{"formula": "ScBiSe2Te", "case": "atomically thin sheet", "xc": "PBE+D3(BJ)", "remark": "doubtful", "electron affinity [eV]": 4.74}
{"formula": "ordered Cd0.5Zn0.5S", "sg": "P3m1", "xc": "DFT-HSE06", "calculated band gap [eV]": 2.28}
{"formula": "perovskite MgAgF3", "experiment": "a = 3.918 Å (cubic perovskite)", "xc": "DFT-PBE", "lattice constant a [Å]": 3.978, "density [g/cm³]": 4.991, "mean distance to the nearest neighbour [Å]": 2.154, "mean distance from Ag to its 12 nearest neighbours [Å]": 2.813}
{"formula": "PdRuCo8", "sg": "P2/c", "case": "superlattice period 2 + 2", "xc": "DFT-r2SCAN", "density of states within about 0.4 eV of the Fermi level [states/eV per atom]": 0.836, "spin polarisation near the Fermi level [%]": -60.20, "largest spin moment on one atom [μB]": 2.025}
{"formula": "YbRbSSe", "sg": "R3m", "xc": "DFT-PBEsol", "density [g/cm³]": 5.593, "mean distance to the nearest neighbour [Å]": 2.889, "lattice constant a [Å]": 4.047, "lattice constant c [Å]": 23.20, "mean distance from Rb to its 6 nearest neighbours [Å]": 3.328}
{"formula": "Pt3As", "sg": "I4/mmm", "xc": "PET-OMat-S (machine-learned potential)", "volume [Å³ per atom]": 16.3}
{"formula": "tetragonal BaTiO3", "sg": "P4mm", "experiment": "volume = 12.86 Å³/atom (diffraction)", "xc": "PET-MAD-S 1.6 (machine-learned potential)", "volume [Å³ per atom]": 12.9}
{"formula": "Al2Ga2SbAs3", "sg": "P3m1", "case": "superlattice period 2 + 2", "xc": "DFT-r2SCAN", "remark": "doubtful: the gap is so narrow that the bands may be inverted", "mean electron effective mass [electron masses]": 0.09}